Formula  Symmetry  Functional  net spin moment [μB per atom]  lab value
Sr₃Cr₂O₈  C2, monoclinic  DFT (LDA)  0.15  Sr3Cr2O8 (monoclinic, orbitally ordered, C2/c): saturation moment per atom = 0.1515 μB (single crystal, in a saturating field, 1.5 K, pulsed high-field magnetisation)